Calculated properties

r2SCAN+rVV10 gives Au1 Ba2 [C2/m, monoclinic] a mean atomic volume of 43.4 Å^3/atom.
r2SCAN+rVV10 gives Fr1 K1 Sb3 [Fmmm, orthorhombic] a mean atomic volume of 43.7 Å^3/atom.
r²SCAN gives Ge4 Rh1 Sr2 Zn3 [P-4m2, tetragonal] a mean atomic volume of 19.9 Å^3/atom.
r2SCAN+rVV10 predicts that Bi1 Mg1 Rb1 Se3 [P2_1/m, monoclinic] has a mean atomic volume of 32.0 Å^3/atom.
r²SCAN gives ordered Rb1.5K0.5CdH4 [P-3m1, trigonal] a mean atomic volume of 20.7 Å^3/atom.
r2SCAN+rVV10 predicts that BaZnSnSb2 [Cmc21] has a mean atomic volume of 31.1 Å^3/atom.
r²SCAN predicts that Ir2 Si2 Sn1 [I4/mmm, tetragonal] has a mean atomic volume of 16.4 Å^3/atom.
r²SCAN gives Ag1 Ba3 Cu17 P6 [C2/m, monoclinic] a mean atomic volume of 16.3 Å^3/atom.
r²SCAN gives N3 Sn1 Y4 [P6_3/mmc, hexagonal] a mean atomic volume of 17.6 Å^3/atom.
r²SCAN gives Ca3AuZn8 [R3m] a mean atomic volume of 18.1 Å^3/atom.
r²SCAN gives In1 Mg1 Sr4 [P4/mmm, tetragonal] a mean atomic volume of 42.1 Å^3/atom.
r2SCAN+rVV10 predicts that Bi2 O1 S1 Sr5 [P4/mmm, tetragonal] has a mean atomic volume of 31.1 Å^3/atom.
r²SCAN gives ordered Ta1.5Nb0.5CAs [P3m1, trigonal] a mean atomic volume of 14.2 Å^3/atom.
r²SCAN predicts that Be1 H4 K1 Rb1 [Cmcm, orthorhombic] has a mean atomic volume of 16.6 Å^3/atom.
r²SCAN predicts that Ca1 Fe1 Hf2 N4 [Cmcm, orthorhombic] has a mean atomic volume of 12.3 Å^3/atom.
r²SCAN gives calcite CaCO3 [R-3c] a mean atomic volume of 12.3 Å^3/atom. Experimentally, it has a volume of 12.27 Å³/atom (diffraction).
r2SCAN+rVV10 predicts that Cl1 N1 O1 [P2_1/c, monoclinic] has a mean atomic volume of 18.3 Å^3/atom.
r²SCAN predicts that HfNiCuAl [F-43m] has a mean atomic volume of 14.2 Å^3/atom.
r²SCAN predicts that AgCuAsO4 [I-4] has a mean atomic volume of 13.5 Å^3/atom.
r²SCAN predicts that Ba2 Nb1 S6 V1 [C2/m, monoclinic] has a mean atomic volume of 23.1 Å^3/atom.
r²SCAN predicts that MoCo8 [I4/mmm] has a mean atomic volume of 11.3 Å^3/atom.
r²SCAN predicts that B2 Nb2 Os1 [P4/mnc, tetragonal] has a mean atomic volume of 11.9 Å^3/atom.
r²SCAN predicts that F6 Ir1 Tl1 [R-3m, rhombohedral] has a mean atomic volume of 16.2 Å^3/atom.
r²SCAN gives Au2 Eu1 Ge1 Si1 [I4mm, tetragonal] a mean atomic volume of 20.0 Å^3/atom.
r²SCAN gives Al3 Pt4 Sn1 Sr2 [P-4m2, tetragonal] a mean atomic volume of 20.5 Å^3/atom.
r²SCAN predicts that Rh2 Sn1 Sr2 [Fdd2, orthorhombic] has a mean atomic volume of 25.0 Å^3/atom.
r²SCAN gives Al2 Cu1 Rh3 [P4/mmm, tetragonal] a mean atomic volume of 13.0 Å^3/atom.
r²SCAN gives ordered Na0.5Li0.5ZnH3 [C2/c, monoclinic] a mean atomic volume of 11.7 Å^3/atom.
r²SCAN gives Co1 Ru4 Zr5 [P4/mmm, tetragonal] a mean atomic volume of 17.2 Å^3/atom.
r²SCAN predicts that Chevrel phase CaMo6Se8 has a mean atomic volume of 21.1 Å^3/atom.
r2SCAN+U gives Ba2 Cu1 O6 Te1 [I4/mmm, tetragonal] a mean atomic volume of 13.6 Å^3/atom. When Ba2 Cu1 O6 Te1 (I4/m) is measured, the volume is 13.50 Å³/atom (diffraction).
r²SCAN predicts that In1 Pd3 Sc4 [R-3m, rhombohedral] has a mean atomic volume of 19.0 Å^3/atom.